Computed values

In<sub>2</sub>AlN<sub>3</sub> (indium aluminum nitride) (R3); SevenNet-l3i5 (machine-learned potential); volume 14.1 Å³ per atom
Pb2TiNbO6 (P4/mmm), at 10 GPa; DFT (PBE); volume 12.4 Å³ per atom
ZrRuP (Pnma), +0.5% uniaxial strain along [001]; DFT (PBEsol); volume 15.0 Å³ per atom
SrCaTi<sub>2</sub>O<sub>6</sub> (strontium calcium titanium oxide) (Pmm2); DFT (PBEsol); volume 11.7 Å³ per atom
NbTa<sub>2</sub>CN<sub>2</sub> (Imm2), +2% biaxial strain parallel to (001); PET-OMat-S (machine-learned potential); volume 12.1 Å³ per atom
intermetallic CuAl (R-3m); PET-MAD-S 1.6 (machine-learned potential); volume 13.4 Å³ per atom; vs experiment: CuAl (C2/m): volume 14.03 Å³/atom (diffraction)
Al2SeS (P-6m2), P-6m2 order with 0% unlike pairs; r2SCAN+D3(BJ); volume 23.2 Å³ per atom
PtMg2 (Fm-3m); DFT (PBE); volume 20.6 Å³ per atom